Computed values

hexagonal N3ScZr2 (space group P63/mmc); r²SCAN+rVV10; elastic shear modulus 157 GPa; Young's modulus 387 GPa
GaAl2Bi2 (space group I-4); r2SCAN meta-GGA; total magnetic moment per atom 0.00 μB/atom
cubic La7Po8 (space group Fm-3m); r²SCAN+rVV10; density ρ 7.72 g/cc; signed distance to the hull of all other phases (positive above) -1 meV atom⁻¹; cohesive energy 4.79 eV per atom; density of states at the Fermi level 0.51 per eV per atom
orthorhombic lead niobate (PbNb2O6) (space group Pbcn), temperature: 300; HSE06 hybrid DFT; HSE06 lattice thermal conductivity κ_lat in the c direction at room temperature from the phonon Boltzmann equation 2.26 W/m·K
orthorhombic Cu2Eu3In9 (space group Immm); r2SCAN meta-GGA (remark: the magnetic order is undecided); total magnetic moment per atom 0.00 μB/atom
TlAgBi2Te4 (space group R-3m); r²SCAN+rVV10; elastic shear modulus 15.2 GPa; Young's modulus 40.8 GPa
alpha-lithium aluminium oxide (space group R-3m), temperature: 300; r2SCAN meta-GGA; r2SCAN Boltzmann-transport lattice thermal conductivity κl along the best-conducting direction at room temperature 30.60 W/m·K; average lattice thermal conductivity κL at room temperature without isotope scattering (Boltzmann transport equation, r2SCAN) 24.95 W/m·K; relative weight of four-phonon processes in the scattering of heat-conducting phonons at room temperature (r2SCAN Boltzmann transport) 15.0 %; Λ at κ_cum/κL = 0.5 (r2SCAN phonon BTE, 300 K) 16.5 nm; lattice thermal conductivity κa at room temperature from r2SCAN BTE calculations 30.60 W/m·K; phonon thermal conductivity along b at room temperature from r²SCAN Boltzmann transport calculations 30.60 W/m·K; vs experimental value: LiAlO2 (P41212): thermal conductivity 13.5 W/(m K) (300 K, experimental value quoted from Ortiz et al.)
rhombohedral As2HfS2 (space group R-3m); r²SCAN+rVV10; volume per atom 24.2 Å3/atom
LiCdAl3Sb4 (space group P-42m); r²SCAN+rVV10; E_f -0.25 eV per atom
BiScTeO6 (space group P212121), temperature: 300; r2SCAN meta-GGA; r2SCAN Boltzmann-transport lattice thermal conductivity κl along the best-conducting direction at room temperature 2.73 W/m·K; average lattice thermal conductivity κL at room temperature without isotope scattering (Boltzmann transport equation, r2SCAN) 2.47 W/m·K; relative weight of four-phonon processes in the scattering of heat-conducting phonons at room temperature (r2SCAN Boltzmann transport) 4.3 %; Λ at κ_cum/κL = 0.5 (r2SCAN phonon BTE, 300 K) 31.4 nm; lattice thermal conductivity κa at room temperature from r2SCAN BTE calculations 2.73 W/m·K; phonon thermal conductivity along b at room temperature from r²SCAN Boltzmann transport calculations 2.33 W/m·K
orthorhombic PaTe5 (space group Cmcm); r²SCAN, intrinsic part, bands filled at 300 K; intrinsic spin Hall conductivity calculated with r²SCAN -248 ħ/e S/cm; collinear spin Hall conductivity from r2SCAN with spins parallel to the spin current 308 ħ/e S/cm
tetragonal yttrium dicarbide; rev-vdW-DF2; total magnetic moment per atom 0.00 μB/atom
trigonal CoMoTe4 (space group P3m1); r²SCAN+rVV10; volume per atom 24.3 Å3/atom
chalcopyrite LiGaTe2 (space group I-42d); Meep, on r²SCAN+rVV10 with the gap of HSE06; extinction ratio of the wire grid at 248 nm 59.5 dB; transmission of the wire grid at 248 nm 41 %
monoclinic HgTe3 (space group C2); HSE06 hybrid DFT; calculated smallest direct gap 0.99 eV
orthorhombic Al4Li (space group Cmmm); r2SCAN meta-GGA; density ρ 2.38 g/cc; signed distance to the hull of all other phases (positive above) 23 meV atom⁻¹; cohesive energy 3.24 eV per atom; density of states at the Fermi level 0.36 per eV per atom
orthorhombic Br5Mn2PbSeTl (space group Amm2); HSEsol; calculated smallest direct gap 3.55 eV; density ρ 6.07 g/cc; signed distance to the hull of all other phases (positive above) 18 meV atom⁻¹
orthorhombic O12Rb2Sb2UW (space group Pmc21), temperature: 300; Boltzmann equation in r²SCAN; lattice thermal conductivity (κxx + κyy + κzz)/3 at room temperature in r2SCAN 1.1 W/m·K; 300 K lattice thermal conductivity (LTC) in the lowest-κ direction from r2SCAN Boltzmann transport calculations 1.02 W/m·K; ratio of maximum to minimum directional lattice thermal conductivity at room temperature from the Boltzmann transport equation with the r2SCAN functional 1.18; mean phonon Γ/ω (r2SCAN, 300 K) 3.9 %; fractional contribution of intermode tunnelling to κph at room temperature from the phonon Boltzmann equation in r2SCAN 42.00 %
hexagonal LaO6Ta3 (space group P6322); r2SCAN meta-GGA; volume per atom 13.6 Å3/atom
tetragonal AgAlHg2Te4 (space group I-4); r2SCAN meta-GGA; incompressibility 43 GPa
orthorhombic C3Ce3Mn (space group Cmcm), (112) facet; r2SCAN meta-GGA; WF 2.39 eV
tetragonal Al5La4O24Si2Sr4Ta (space group P-42m); HSE06 hybrid DFT; position of the strongest Raman peak (HSE06) 917 cm-1; absolute Raman efficiency of the dominant line above 50 cm⁻¹ at the HSE06 level 49.4 10⁻⁹ per cm and steradian; sum of HSE06 scattering efficiencies of all Raman peaks above 50 cm⁻¹ excluding longitudinal optical phonons 143.3 10⁻⁹ per cm and steradian; integrated intensity of the strongest Raman mode normalized to the total spectral area, calculated with HSE06 34 %; highest Γ-point phonon frequency without LO–TO splitting (HSE06) 917 cm-1
monoclinic Hf2OZr (space group Cc); r2SCAN meta-GGA; incompressibility 152 GPa
TlBa2PbO6 (space group Pmna); r²SCAN+rVV10; ωp (E ∥ a) 2.26 eV; unscreened plasma frequency along b 2.35 eV; Drude plasma frequency for E ∥ c 2.30 eV; maximum directional plasma frequency ωp,max 2.35 eV
beta-sodium ferrite; r²SCAN+U; incompressibility 77 GPa
triclinic chromium orthoniobate (CrNbO4) (space group P-1); HSEsol; static dielectric constant κ 27.6; vs experimental value: CrNbO4 (P42/mnm): static permittivity 22 (ceramic, at 4 GHz)
cubic titanium(IV) oxide (TiO2) (space group Pn-3m); r²SCAN+rVV10; total magnetic moment per atom 0.00 μB/atom
Hg2WO4 (space group Pc); HSE06 hybrid DFT; calculated bandgap 2.92 eV
Cu2CdP8 (space group P1); r²SCAN+rVV10; density ρ 4.02 g/cc; signed distance to the hull of all other phases (positive above) 24 meV atom⁻¹; cohesive energy 3.59 eV per atom
tetragonal Ge2La3N11Si2Ti2 (space group P42bc); r2SCAN meta-GGA; density ρ 5.14 g/cc; cohesive energy 5.84 eV per atom
K2NaSbSeS3 (space group Pnma); r²SCAN+rVV10; total magnetic moment per atom 0.00 μB/atom
orthorhombic MoO4Sn (space group Cmmm); r2SCAN meta-GGA; total magnetic moment per atom 0.00 μB/atom